{"formula": "SiCO4", "sg": "C2", "xc": "GGA-PBE", "E_f [eV atom⁻¹]": -1.9}
{"formula": "RuCo2Cu", "sg": "Imm2", "case": "-1.5% uniaxial strain along [010]", "xc": "SevenNet-0 (machine-learned potential)", "cell volume per atom [Å³/atom]": 12}
{"formula": "orthorhombic Dy2Fe2AlGe4", "sg": "Cmce", "xc": "GGA-PBE", "cell volume per atom [Å³/atom]": 17}
{"formula": "Mo3NbS4Se4", "sg": "P3m1", "xc": "r²SCAN", "remark": "doubtful: it includes the strain energy of another functional's geometry", "E_f [eV atom⁻¹]": -0.9}
{"formula": "monoclinic Ti2GaSeS2", "sg": "C2", "case": "-1.2% uniaxial strain along [010]", "xc": "PET-OMAD-S (machine-learned potential)", "cell volume per atom [Å³/atom]": 16}
{"formula": "orthorhombic Ru7Co", "sg": "Amm2", "case": "-1% uniaxial strain along [001]", "xc": "GGA-PBEsol", "a-axis length [angstrom]": 2.683, "lattice parameter b [angstrom]": 8.418, "lattice parameter c [angstrom]": 9.127, "crystallographic density Dx [g/cm^3]": 12.35, "average nearest-neighbour interatomic distance [angstrom]": 2.583, "minimum first-shell coordination distance d_min of Ru [angstrom]": 2.572}
{"formula": "Ti3VGe4Si4", "sg": "Imm2", "xc": "revTPSS", "E_f [eV atom⁻¹]": -0.4}
{"formula": "orthorhombic titanium monosilicide", "sg": "Cmmm", "xc": "GGA-PBEsol", "remark": "without LO-TO splitting", "highest Γ-point phonon frequency [cm-1]": 369}
{"formula": "trigonal NbWAl10", "sg": "P312", "case": "+3% biaxial strain in the (0001) plane, other dimensions held", "xc": "rVV10", "calculated E_gap [eV]": 0.0}
{"formula": "CaMnF5", "sg": "C2/c", "xc": "r²SCAN", "highest spin magnetic moment among all atomic sites [μ_B]": 3.730}
{"formula": "rhombohedral LaYAl2O6", "sg": "R32", "case": "+2.4% biaxial strain in the (0001) plane", "xc": "PET-OMat-S (machine-learned potential)", "cell volume per atom [Å³/atom]": 11}
{"formula": "trigonal Te2MoO9", "sg": "P-3m1", "xc": "PET-OMat-S (machine-learned potential)", "single-crystal elastic constant C44 [GPa]": 190.8}
{"formula": "hexagonal Ge3Si3N8", "sg": "P-6", "case": "+1.5% biaxial strain in the (0001) plane", "xc": "GGA-PBEsol", "mean in-plane stress σ∥ (positive = tensile) [GPa]": 6.827}
{"formula": "Sc3InN4", "sg": "R-3m", "xc": "GGA-PBE", "calculated E_gap [eV]": 0.7}
{"formula": "orthorhombic zinc metasilicate", "sg": "Ibam", "case": "+2.4% uniaxial strain along [001]", "xc": "PET-OMat-S (machine-learned potential)", "ΔE vs. the undeformed cell [meV atom⁻¹]": 4.317, "uniaxial tensile stress (negative in compression) [GPa]": 4.098}
{"formula": "monoclinic Al4GaP4Sb", "sg": "Cm", "case": "-3% biaxial strain in the (001) plane", "xc": "HSE06@PBE", "calculated smallest direct gap [eV]": 1.215}
{"formula": "hexagonal Hf3Si3N8", "sg": "P-6", "xc": "PET-OMat-S (machine-learned potential)", "remark": "without LO-TO splitting", "highest Γ-point phonon frequency [cm-1]": 937}
{"formula": "GeSiO4", "sg": "P-421m", "xc": "GGA-PBEsol", "harmonic average of the effective mass of holes over crystal directions [m₀]": 1.267}
{"formula": "orthorhombic SiGe", "sg": "Imm2", "case": "-2.25% biaxial strain in the (100) plane", "xc": "GGA-PBEsol", "a-axis length [angstrom]": 3.988, "lattice parameter b [angstrom]": 11.51, "lattice parameter c [angstrom]": 5.424, "crystallographic density Dx [g/cm^3]": 4.031, "average nearest-neighbour interatomic distance [angstrom]": 2.345, "minimum first-shell coordination distance d_min of Ge [angstrom]": 2.369}
{"formula": "C40 chromium disilicide", "case": "-2.25% biaxial strain in the (0001) plane, other dimensions held", "experimental value": "unstrained CrSi2 (P6422): highest zone-centre phonon 456 cm⁻¹ (single crystal, 295 K, circularly polarised Raman)", "xc": "GGA-PBEsol", "remark": "without LO-TO splitting", "highest Γ-point phonon frequency [cm-1]": 512}
{"formula": "orthorhombic MgZn2Se3", "sg": "Imm2", "case": "+1.5% uniaxial strain along [001]", "xc": "r²SCAN", "calculated smallest direct gap [eV]": 2.258}
{"formula": "cubic Zr3Ni3C", "sg": "Fd-3m", "xc": "GGA-PBE", "E_f [eV atom⁻¹]": -0.5}
{"formula": "α-molybdenum diboride", "sg": "P6/mmm", "experimental value": "MoB2 (phase not stated): Debye temperature 534 K (calorimetric, low-temperature heat capacity)", "xc": "GGA-PBEsol", "Debye characteristic temperature from elastic data [K]": 770.3}
{"formula": "rock-salt TiC", "sg": "Fm-3m", "case": "+3% biaxial strain in the (111) plane", "xc": "r²SCAN", "remark": "without LO-TO splitting", "highest Γ-point phonon frequency [cm-1]": 476}
{"formula": "rhombohedral tungsten disulphide", "case": "-1% biaxial strain in the (10-10) plane", "experimental value": "unstrained WS2 (P63/mmc): highest zone-centre phonon 438.3 cm⁻¹ (powder, 300 K, infrared reflectance)", "xc": "SevenNet-l3i5+D3(BJ) (machine-learned potential)", "remark": "without LO-TO splitting", "highest Γ-point phonon frequency [cm-1]": 443}
{"formula": "GaAl2P3", "sg": "I-4m2", "xc": "r²SCAN", "calculated smallest direct gap [eV]": 2.169}
{"formula": "hexagonal FeI3O9", "sg": "P63", "experimental value": "FeI3O9 (phase not stated): density 4.8 g/cm³ (293 K)", "xc": "GGA-PBE", "remark": "not the ground state", "crystallographic density Dx [g/cm^3]": 4.722, "average nearest-neighbour interatomic distance [angstrom]": 1.852, "a-axis length [angstrom]": 9.335, "lattice parameter c [angstrom]": 5.410, "average Fe-site bond length (6 nearest neighbors) [angstrom]": 2.033}
{"formula": "defect chalcopyrite CdAl2Se4", "sg": "I-4", "case": "+1.6% biaxial strain in the (001) plane", "xc": "GGA-PBEsol", "εs": 9}
{"formula": "orthorhombic AuAg2Sn3", "sg": "Fmm2", "xc": "GGA-PBEsol", "E_f [eV atom⁻¹]": 0.0}
{"formula": "AuAg2Sn", "sg": "Amm2", "xc": "GGA-PBE", "density of states N(E) averaged over approximately EF ± 0.2 eV [states/eV per atom]": 0.285}
{"formula": "orthorhombic Pb2HfTiO6", "sg": "Pmm2", "case": "+1% biaxial strain in the (001) plane, other dimensions held", "xc": "HSE", "calculated smallest direct gap [eV]": 3.667}
{"formula": "LiOH", "sg": "P4/nmm", "xc": "GW (G0W0 from PBE)", "calculated smallest direct gap [eV]": 7.464}